Compound, Space group, Case, Functional, Remark, Result, experiment
SmFe2SiC, Cmcm, (001) surface, r2SCAN, -, surface energy 2.3 J/m², -
AcCaIn2, "Fm-3m, no. 225", -, r2SCAN, -, mean energy of a set of vacancies 0.76 eV, -
InS3Sc, "Cmc21, no. 36", (010) surface plane, r2SCAN, -, surface energy 0.0 J/m², -
O6Sb2U, "C2/m, no. 12", wavelength: 589, HSE06, -, refractive index at 589 nm on HSE06's bands 2.23; birefringence at 589 nm on HSE06's bands 0.124, -
defect chalcopyrite zinc aluminum selenide, -, -, HSE06, -, calculated least direct gap 3.31 eV; calculated band gap with spin-orbit coupling 3.17 eV, "band gap = 3.52 eV (13 K, optical energy gap)"
zirconium tungstate, "P-3m1, no. 164", "scheme: MBD-FI, parts: layers", HSE06+MBD-FI, -, exfoliation energy in HSE06+MBD-FI 28.7 meV/Å², -
ordered GeSe0.25S0.75, "P-1, no. 2", Bi substitutional on Se, "the study of a defect (r2SCAN+rVV10, against HSE06's band edges)", -, "defect's formation energy in mid-gap, under the growth that favours it 1.77 eV", -
AsIn2Se, "P4/mmm, no. 123", -, r2SCAN+rVV10, 63% if the elements aren't told apart, share of the equilibrium shape on its main form of face 43 %, -
Ag2Nb3, "I4/mmm, no. 139", -, r2SCAN+rVV10, -, calculated band gap 0.0 eV, -
Cu2La2Ni15, "R-3m, no. 166", -, r2SCAN, -, formation energy -0.1 eV per atom, -
Mg31P32Ru32Sr, "Cm, no. 8", -, r2SCAN, -, formation energy -0.7 eV per atom, -
Ba2HfO4, "I4/mmm, no. 139", without spin polarization, r2SCAN+rVV10, -, volume 17 Å³ per atom, -
Ag2ZnSiS4, Pc, -, r2SCAN, -, electronic permittivity by r2SCAN 5.85, -
Ge2NbTh, "Pnma, no. 62", (001) surface plane, r2SCAN+rVV10, -, surface energy 1.6 J/m², -
silver chromium diselenide, "R3m, no. 160", -, HSE06, -, calculated least direct gap 1.93 eV, "AgCrSe2 (R3m): smallest direct gap = 0.84 eV (film, 100 nm, optical absorption edge)"
tetragonal AGS, -, -, HSE06+D3, -, calculated least direct gap 2.36 eV; calculated band gap with spin-orbit coupling 2.35 eV; density 4.81 g/cm³; energy above competing phases -72 meV/atom, "band gap = 2.63 eV (chalcopyrite, direct), band gap = 2.73 eV, density = 4.58 g/cm³"
V3Si, P42/n, -, r2SCAN, -, bulk modulus 194 GPa, V3Si (Pm-3n): bulk modulus = 171 GPa (300 K)
Sc3AlO6, R-3, -, r2SCAN, -, magnetic moment 0.0 μB per atom, -
KSbTe2, R-3m, -, HSE06, -, calculated band gap 1.2 eV, -
Pt3Ta, "P63/mmc, no. 194", -, r2SCAN, -, volume 16 Å³ per atom, Pt3Ta (Pmmn): volume = 15.39 Å³/atom (diffraction)
Al3BiGa28O48, "P1, no. 1", pH: 7, "a Pourbaix diagram (r2SCAN, with tabulated energies of ions and oxides)", -, "driving force to decompose in water at pH 7 and 1.23 V 0.03 eV per atom; share of its atoms other than O and H that dissolve or leave as gas at pH 7 and 1.23 V 3 %; volume of the solids with oxygen that it turns into at pH 7 and 1.23 V, over its own 1.0", -
ordered In0.5Al0.5N, "Pna21, no. 33", -, HSE06, -, calculated least direct gap 2.78 eV; calculated band gap with spin-orbit coupling 2.77 eV, "In0.5Al0.5N (alloy, wurtzite, P63mc): optical gap = 2.56 eV (film, sputtered on sapphire, degenerate n-type 10^20-10^21 cm-3, Burstein-Moss shifted)"
Cd2S4Si, "I-42m, no. 121", -, r2SCAN, -, shear modulus 15 GPa; Young's modulus 41 GPa, -
MgInGaTe4, I-4, -, HSE06, -, formation energy -0.6 eV per atom, -